At the r²SCAN+SOC level, tetragonal Co3Pt (I4/mmm) shows a net magnetic moment μ of 1.51 μ_B/atom.
At the DFT (PBEsol) level, the (110) surface of Pt2ZnSi2 (C2/m) (12.4 Å film) shows a density of states N(E) averaged over approximately EF ± 0.2 eV of 0.260 states/eV per atom.
According to r²SCAN+rVV10, tetragonal Ti2Ru (I4/mmm) has a volume per atom of 15.0 A^3/atom.
According to DFT (PBEsol), substitutional nitrogen on the carbon site (N_C) (site 6 of 8) in orthorhombic Si3C4 (Imm2) (12.5% N) has a density of states N(E) averaged over approximately EF ± 0.4 eV of 0.060 states/eV per atom.
According to PET-OMat-S (machine-learned potential), monoclinic CdIn2SnAsP3 (Cm) has a Hill shear modulus of 29.67 GPa, an isotropic Young's modulus in the Voigt–Reuss–Hill (VRH) scheme of 75.16 GPa, a mixing energy relative to CdIn2SnAs4 and CdIn2SnP4 in the I-42m structure of 3.258 meV per atom, a Poisson's ratio (Voigt–Reuss–Hill average) of 0.267, an isotropic aggregate VP of 4.402 km s⁻¹ and a S-wave velocity of the polycrystalline material of 2.483 km s⁻¹.
At the HSE12s level, monoclinic MnRh3Ga2 (P2/m) shows a density of states N(E) averaged over approximately EF ± 0.4 eV of 0.163 states/eV per atom, a near-EF spin polarization of -3.32 % and a maximum local spin moment of 4.394 μ_B.
At the r²SCAN+SOC level, the (100) facet of orthorhombic MgZrRh (Pnma) (11.1 Å film) shows a density of states N(E) averaged over approximately EF ± 0.2 eV of 0.591 states/eV per atom.
According to r²SCAN+SOC, a neutral missing titanium atom (v_Ti) in tetragonal MgTi2Pd9 (P4/mmm) (48-atom cell) has a density of states N(E) averaged over approximately EF ± 0.4 eV of 0.717 states/eV per atom.
At the r2SCAN meta-GGA level, substitutional manganese on the tungsten site (Mn_W) in orthorhombic Ba2WO5 (Pnma) (1 in 4) shows a net spin magnetisation per cell of 1 μ_B and a maximum local spin moment of 1.115 μ_B.
According to r²SCAN+rVV10, the (010) surface of La6NO5 (C2/m) (5.4 Å film) has a specific surface energy of 1.54 J/m2.
At the PET-OMat-S (machine-learned potential) level, rhombohedral Pt3Au2 (R-3m) shows a K0 of 193 GPa.
According to DFT (PBEsol), monoclinic ordered SrS0.8Se0.2 (C2/m) has a S-wave velocity of the polycrystalline material of 2.911 km s⁻¹ and a θD from the mean sound velocity of 319.3 K.
At the r2SCAN meta-GGA level, a neutral missing selenium atom (Va_Se) in a sheet of VSe2 (36-atom cell, V-rich) (remark: doubtful: it includes the strain energy of another functional's geometry) shows a defect formation energy of 1.28 eV.
At the HSE06 hybrid DFT level, monoclinic K6Fe2O5 (Cm) shows a theoretical maximum gap around the Fermi energy of 2.661 eV, a theoretical occupied-unoccupied gap of 2.661 eV and a maximum local spin moment of 3.410 μ_B.
According to HSE06 hybrid DFT, the (110) facet of tetragonal V4CrMn (P4/mmm) (4.1 Å film) (remark: doubtful: it includes the strain energy of another functional's geometry) has a specific surface energy of 3.27 J/m2.
According to r²SCAN+rVV10, a neutral missing hafnium atom (v_Hf) in cubic HfMn4Ga (F-43m) (24-atom cell, from the pure elements) has a defect formation energy of 4.18 eV.
According to DFT (PBEsol), tetragonal Sr2Mn3As2O2 (I4/mmm) has a net magnetic moment μ of 0.79 μ_B/atom.
At the LDA (VWN) level, D022 VPt3 (I4/mmm) shows a net magnetic moment μ of 0.00 μ_B/atom. Experiment gives it a saturation moment per atom of 0.025 μB (4.2 K, high-field magnetization to 150 kOe).
At the BLYP level, tetragonal LaRh4Sn6 (I-42m) shows a density of states N(E) averaged over approximately EF ± 0.4 eV of 0.459 states/eV per atom.
According to r2SCAN meta-GGA, tetragonal TiAg2Al (P4/mmm) has a unit-cell edge length a of 2.975 angstrom, a cell parameter along the c axis of 7.514 angstrom, a ρ of 7.258 g/cc, a ⟨dNN⟩ of 2.780 angstrom and a shortest nearest-neighbor distance of 2.739 angstrom.
At the MS-B86bl level, the (101) surface of Ti5CuAl4 (P4/mmm) (11.1 Å film) shows a vacuum work function of 3.58 eV.
At the MS-B86bl level, wurtzite-stannite Cu2ZnSiSe4 shows a theoretical maximum gap around the Fermi energy of 0.785 eV and a theoretical occupied-unoccupied gap of 0.785 eV. In experiments on Cu2ZnSiSe4 (Pmn21), the band gap is 2.35 eV (roughly, a direct gap, at room temperature, by electrolyte electroreflectance, on a single crystal).
According to r2SCAN meta-GGA, Cu substituting for Fe in Nb2Fe3Co (P63/mmc) (1 in 18) has a unit-cell edge length a of 4.878 angstrom, a cell parameter along the c axis of 7.882 angstrom, an average distance from the dopant site to its 6 nearest neighbors of 2.464 angstrom and a volume change per atom of -0.279 %.
According to r2SCAN meta-GGA, a neutral interstitial carbon atom (C_i) in trigonal Ni2H (P-3m1) (27-atom cell) has a maximum atomic displacement in the host lattice of 0.336 angstrom.